DFT results

According to GGA-PBEsol, CaTiO₃ in Pm3̄m, #221 has a volume of 11 Å3/atom. Experimentally, CaTiO3 (Pnma) has a volume of 11.17 Å³/atom (298 K, diffraction).
According to GGA-PBEsol, Te₃MoO₁₂ in Pmm2, #25 (cell parameters taken from W₃MoO₁₂) has a D(E) averaged from about 0.4 eV below to about 0.4 eV above EF of 0.165 states/eV per atom.
At the PBE+D3 level, zinc-blende AlSb (uniaxially strained by -0.5% along [111]) (remark: doubtful: the k-points may have missed a band edge, or a crossing of bands) shows an average electron effective mass of 0.35 m_e. Experiment gives unstrained AlSb (zincblende, F-43m) an electron mass of 0.39 m_e.
According to PBE+D3(BJ), ordered Bi₂S₁.₅Te₁.₅ in R3m, #160 has a volume of 29 Å3/atom.
According to PET-OMat-S (machine-learned potential), Au2Ta2P3Cl3 in Amm2 has a volume of 20 Å3/atom.
According to LDA, V2WTiO8 in Pm has a magnetic moment per atom of 0.3 μB per atom.
According to LAK, Sn₂HfZrO₆ in P4/mmm, #123 (cell parameters taken from Pb₂HfZrO₆) (remark: doubtful) has a hole eff. mass (directional harmonic avg.) of 0.459 m_e.
At the PBE+D3(BJ) level, orthorhombic SiS₂ ((001) in-plane biaxial strain of +2.4%, no out-of-plane cell relaxation) shows a hole eff. mass (directional harmonic avg.) of 1.713 m_e, an E_strain of 1.963 meV/atom and a mean biaxial stress (tension positive) of 0.499 GPa.
At the GGA-PBE level, B₂Nb₂SO₇ in Cm, #8 shows a calculated minimum direct energy gap of 1.188 eV.
According to GGA-PBEsol, AlPO4 in I-4 (-1.5% biaxial strain in the (001) plane) has an average electron effective mass of 0.56 m_e.
At the GW (G0W0@PBE) level, CaMg₂Bi₂ in P3̄m1, #164 shows a calculated bandgap energy of 1.1 eV.
According to GGA-PBEsol, Hf₄TaN₅ in I4/mmm, #139 (remark: doubtful) has a D(E) averaged from about 0.2 eV below to about 0.2 eV above EF of 0.324 states/eV per atom.
According to rigid-ion Morse (force field), Ruddlesden–Popper Sr3Ti2O7 in I4/mmm (-0.8% uniaxial strain along [110]) has an E_strain of 0.563 meV/atom and a σ (uniaxial, tension positive) of -1.730 GPa.
According to PET-OMat-S (machine-learned potential), BiNb2SbS4 in P-3m1 (-0.5% biaxial strain in the (0001) plane) has an E_strain of 0.703 meV/atom and a mean biaxial stress (tension positive) of -1.047 GPa.
At the GGA-PBEsol level, a sheet of ReMoO6 (remark: doubtful) shows a D(E) averaged from about 0.2 eV below to about 0.2 eV above EF of 0.195 states/eV per atom.
At the LDA (VWN) level, MoVS₄ in P6̄m2, #187 (+0.5% biaxial strain parallel to (0001)) shows a D(E) averaged from about 0.2 eV below to about 0.2 eV above EF of 0.519 states/eV per atom and a largest local spin magnetic moment μ_spin of 0.000 Bohr magnetons.
At the r²SCAN level, SnPb₂Si₃Ge₆ in P31m, #157 shows a calculated bandgap energy of 0.0 eV.
According to GGA-PBEsol, GdB12 in Fm-3m has a unit-cell edge length a of 7.474 Å, a mass density of 4.566 g/cc, an average distance from each atom to its closest neighbor of 1.800 Å, a shortest center-to-vertex distance in the B coordination polyhedron of 1.718 Å and a longest center-to-vertex distance in the B coordination polyhedron of 1.783 Å. Experiment gives it a = 7.524 Å (UB12 type, powder, synthesised under high pressure) and a density of 4.475 g/cm³ (cubic).
According to GGA-PBE, CsScMo₂O₈ in P3̄m1, #164 (uniaxially strained by +1% along [11̄00]) has a unit-cell edge length a of 5.920 Å, a cell length c of 8.369 Å, a mass density of 3.277 g/cc, an average distance from each atom to its closest neighbor of 1.931 Å, a shortest center-to-vertex distance in the Sc coordination polyhedron of 2.105 Å and a longest center-to-vertex distance in the Sc coordination polyhedron of 2.112 Å.
At the EAM (force field) level, ZrTaCu2 in P4mm shows a volume of 15 Å3/atom.
At the r²SCAN level, CaZnO₂ in R3m, #160 shows a ΔEf of -2.2 eV/atom.
According to PBE+D3(BJ), ordered GaSe₀.₂₅S₀.₇₅ in P3m1, #156 (+1.2% biaxial strain parallel to (0001)) has a volume of 23 Å3/atom.
According to MACE-MPA-0 (machine-learned potential), Nb₆PtAu in Pm3̄, #200 ((001) in-plane biaxial strain of -2.4%, no out-of-plane cell relaxation) has an E_strain of 32.25 meV/atom and a mean biaxial stress (tension positive) of -13.60 GPa.
According to MACE-MPA-0+D3(BJ) (machine-learned potential), AgZn₂InSe₄ in I4̄2m, #121 (P = 0.5 GPa) has a volume of 25 Å3/atom.